| formula | space group | system | theory | remark | result | experiment |
|---|---|---|---|---|---|---|
| tetragonal ordered Hf0.5Ti1.5N | P4mm, tetragonal | ε = +2.25% along [001], all other strain components zero | r²SCAN | - | computed band gap 0.0 eV | - |
| trigonal CuPbF6 | P-3, trigonal | - | HSE | doubtful | computed band gap 0.0 eV | - |
| InAlSb2 | P3m1 | - | evGW0@r²SCAN | - | computed band gap 1.3 eV | - |
| rhombohedral Cd3MgS2Te2 | R3m, rhombohedral | - | HISS+SOC | - | computed minimum direct band gap 1.023 eV; hole conductivity effective mass (directional harmonic mean) 0.302 mₑ | - |
| ScSeF | C2/m | - | rev-vdW-DF2 | - | computed band gap 1.6 eV | - |
| trigonal InGa3Tl4Se8 | P3m1, trigonal | ε_biax = +0.5% in the (0001) plane | r²SCAN+D3(BJ) | - | a 3.977 Å; D_calc 6.504 g cm⁻³; average nearest-neighbor distance ⟨d_NN⟩ 2.607 Å; shortest In nearest-neighbour distance 2.628 Å; longest In bond length in the first coordination shell 2.788 Å; lattice strain Δd/d_0 of the (0001) planes -0.418 % | - |
| Zr4In2AlGa | Cmmm | +1% biaxial strain in the (001) plane | r²SCAN+D3(BJ) | - | computed band gap 0.0 eV | - |
| PbSn4S5 | R-3m | -1.2% uniaxial strain along [0001] | GGA-PBEsol | - | computed band gap 0.0 eV | - |
| Cd5MgSe4Te2 | P3m1 | - | GGA-PBEsol | - | incompressibility 47 GPa | - |
| Co3Fe | Pmmn | - | EAM (force field) | - | shear modulus (VRH average) 53.55 GPa; Young's modulus (Voigt–Reuss–Hill average) 145.6 GPa; Poisson's ratio from the Hill-averaged bulk and shear moduli 0.359; speed of sound (longitudinal, polycrystalline) 5.318 km/s; transverse elastic wave velocity in the polycrystal 2.494 km/s; Debye characteristic temperature from elastic data 373.4 K | - |
| CdHg2Zn2Se5 | R3m | - | MACE-MPA-0+D3(BJ) (machine-learned potential) | - | formation enthalpy -0.4 eV per atom | - |
| Ba2AgGa2O6 | C2/m | - | GGA-PBEsol | - | R(589 nm) 14.09 %; refractive index n (λ = 589 nm) 2.193; extinction coefficient at 589 nm 0.121; refractive index n (λ = 193 nm) 1.939; extinction coefficient at 193 nm 0.860 | - |
| Si | Ia-3 | +3% uniaxial strain along [110] | LC-ωPBE | - | mean atomic volume 18 A^3/atom | unstrained Si (Ia-3): volume 18.26 Å³/atom (diffraction) |
| HoSb2O4Cl | P4/mmm | - | GGA-PBEsol | - | mean atomic volume 15 A^3/atom | - |
| LaCoPb | P4/nmm | - | GGA-PBEsol | - | single-crystal elastic constant C11 106.2 GPa; single-crystal elastic constant C12 53.07 GPa; single-crystal elastic constant C13 36.52 GPa; single-crystal elastic constant C33 105.8 GPa; single-crystal elastic constant C44 5.60 GPa; Poisson's ratio from the Hill-averaged bulk and shear moduli 0.361 | - |
| monoclinic Hf4Zn2In5 | P2/m, monoclinic | - | r²SCAN | - | a 7.481 Å; unit cell dimension b 3.160 Å; c lattice constant 9.506 Å; D_calc 10.52 g cm⁻³; average nearest-neighbor distance ⟨d_NN⟩ 2.795 Å; angle between the a and c axes of the conventional cell 94.78 deg | - |
| monoclinic Sr2CaMgCu4Sb4 | C2/m, monoclinic | - | GGA-PBEsol | without LO-TO splitting | highest optical phonon frequency at Γ 219 cm-1 | - |
| rhombohedral Au2InSn4 | R-3m, rhombohedral | - | GGA-PBEsol | - | shear modulus (VRH average) 13.41 GPa; Young's modulus (Voigt–Reuss–Hill average) 37.71 GPa; single-crystal elastic constant C11 83.62 GPa; single-crystal elastic constant C12 58.83 GPa; single-crystal elastic constant C13 59.07 GPa; single-crystal elastic constant C33 80.72 GPa | - |
| orthorhombic Si13C | Imm2, orthorhombic | under an applied pressure of 10 GPa | r²SCAN | - | longest Si bond length in the first coordination shell 2.305 Å; ΔV/V_0 -7.933 % | - |
| monoclinic VSn2Se6 | C2/m, monoclinic | - | HSE06+D3(BJ) | doubtful: the k-mesh, or the interpolation on it, may be too coarse | net magnetic moment μ 0.1 μB/atom | - |
| orthorhombic BaSrGa2F10 | Imm2, orthorhombic | - | GGA-PBEsol | doubtful | hole conductivity effective mass (directional harmonic mean) 2.573 mₑ | - |
| orthorhombic Ta15Co | Cmmm, orthorhombic | - | SevenNet-0 (machine-learned potential) | without LO-TO splitting | highest optical phonon frequency at Γ 163 cm-1 | - |
| brookite titania | - | ε_biax = +0.75% in the (001) plane | CHGNet 0.3.0 (machine-learned potential) | - | strain energy E_s 0.879 meV per atom; mean in-plane normal stress in the tension-positive convention 1.651 GPa | - |
| orthorhombic Cu2CdGeS4 (copper cadmium germanium sulfide) | Ama2, orthorhombic | - | HSE | - | density of states N(E) averaged over approximately E_F ± 0.4 eV 0.247 states/eV per atom | - |